## monoclinic ordered Mo0.75W0.25Se3 (Cm, monoclinic)
SCAN+rVV10 results
computed smallest valence-to-conduction band gap at the same k-point: 0.393 eV

## BeZnSe2 (Cm)
MACE-MPA-0 (machine-learned potential) results
mean atomic volume: 21 A^3/atom

## monoclinic Se2SnTe2Zr (Cm, monoclinic), -1.2% biaxial strain in the (100) plane
DFT (LDA) results
electronic density of states near the Fermi level (within about 0.2 eV): 0.272 states/eV per atom

## cubic Cu3S4Sb (P-43m, cubic)
DFT (r2SCAN) results
ΔHf: -0.3 eV/atom
measured: Cu3S4Sb (I-42m): formation enthalpy = -248 kJ/mol (powder, 298 K, EMF)

## rock-salt KCl (Fm-3m)
DFT (r2SCAN) results
B0: 20 GPa
measured: bulk modulus = 17.4 GPa (rocksalt, 293 K)

## 1T-NbS2, -2.4% uniaxial strain along [1-100]
rev-vdW-DF2 results
electronic density of states near the Fermi level (within about 0.2 eV): 0.531 states/eV per atom
avg. Fermi velocity vF: 4.917 10⁵ m/s
E_strained − E_unstrained: 5.617 meV per atom
stress along the uniaxial loading direction (positive for tension): -3.984 GPa

## NaSrTiNbO6 (F-43m)
DFT (PBEsol) results
remark: without LO-TO splitting
maximum zone-center phonon frequency (no LO-TO splitting): 884 cm^-1

## cubic AlCu (Pm-3m, cubic), on the lattice of NiAl
DFT (r2SCAN) results
mean NN distance: 2.479 angstrom
avg. NN distance at the Cu site (8 neighbors): 2.479 angstrom

## La2AsN (P4/mmm), +2.4% uniaxial strain along [110]
SevenNet-0 (machine-learned potential) results
E_strained − E_unstrained: 5.494 meV per atom
stress along the uniaxial loading direction (positive for tension): 2.890 GPa

## Ba2LaRuO6 (R-3), -0.8% uniaxial strain along [1-100]
DFT (r2SCAN) results
maximum local spin moment: 2.099 μ_B
E_strained − E_unstrained: -0.048 meV per atom
stress along the uniaxial loading direction (positive for tension): -0.103 GPa
measured: unstrained Ba2LaRuO6 (P-1): ordered moment = 1.96 μB (powder, for Ru, neutron diffraction)

## hexagonal B2Nb
optPBE-vdW results
electronic density of states near the Fermi level (within about 0.2 eV): 0.371 states/eV per atom
avg. Fermi velocity vF: 7.804 10⁵ m/s

## orthorhombic CoIn2 (Fddd, orthorhombic), +0.75% uniaxial strain along [001]
DFT (r2SCAN) results
longest center-to-vertex distance in the Co coordination polyhedron: 2.745 angstrom
avg. transverse strain εT: -0.178 %